First-principles data

orthorhombic Mn2B (Fddd), (130) surface
functional: r2SCAN meta-GGA
work function φ: 4.81 eV

tetragonal La₂Co₂O₃Te₂ (107) (I4/mmm)
functional: r2SCAN meta-GGA
surface energy γ: 0.62 J m-2

Co3Ru (P-6m2)
functional: r2SCAN meta-GGA
calculated density: 9.97 g/cm^3
decomposition energy (negative if stable): 150 meV per atom
E_coh per atom: 4.97 eV per atom
N(EF): 0.63 per eV per atom

triclinic Cr₆O₁₁ (P-1)
functional: r2SCAN+U+rVV10
formation energy per atom: -2.16 eV per atom

Heusler Co₂MnGe
functional: r2SCAN meta-GGA
formation energy per atom: -0.27 eV per atom
experiment: formation enthalpy -127 kJ/mol (give or take 0.031, at 298 K, by direct synthesis calorimetry)

monoclinic TeCl (40-3) (C2/m)
functional: r2SCAN+rVV10
surface energy γ: 0.19 J m-2

tetragonal Mn₂Rh (110) (I4/mmm)
functional: r2SCAN meta-GGA
surface energy γ: 1.86 J m-2

orthorhombic Sb₂SeS₂ (Pnma)
functional: HSE06 hybrid DFT
calculated band gap: 0.73 eV
experiment: Sb2SeS2 (alloy, Pnma): band gap 1.42 eV (film, optical transmission)

Li7TaO6 (R3)
functional: r2SCAN meta-GGA
formation energy per atom: -2.38 eV per atom

orthorhombic Hg₂CdS₃ (100) (Cmc2₁)
functional: r2SCAN+rVV10
surface energy γ: 0.32 J m-2

monoclinic Cu₃AsSe₂S₂ (C2)
functional: HSE06 hybrid DFT
calculated band gap: 0.25 eV

triclinic AlSb₂Se₂Cl₄ (P-1)
functional: r2SCAN meta-GGA
atomic volume: 30.9 Å³ per atom

K2NaAs (P63/mmc)
functional: r2SCAN+rVV10
shear modulus: 12 GPa
modulus of elasticity in tension: 30 GPa

orthorhombic (HPOCl₃)(AsF₆) (Pnma)
functional: r2SCAN+rVV10
net magnetization: 0.00 μB per atom

orthorhombic YFeO₃
functional: r2SCAN+U
maximal altermagnetic spin-splitting energy: 0.14 eV
mean altermagnetic band splitting: 0.020 eV
energy of the lowest non-altermagnetic order relative to the lowest altermagnetic order: 28.2 meV per magnetic atom

tetragonal CaNiSi₃ (I4mm)
functional: r2SCAN meta-GGA
net magnetization: 0.00 μB per atom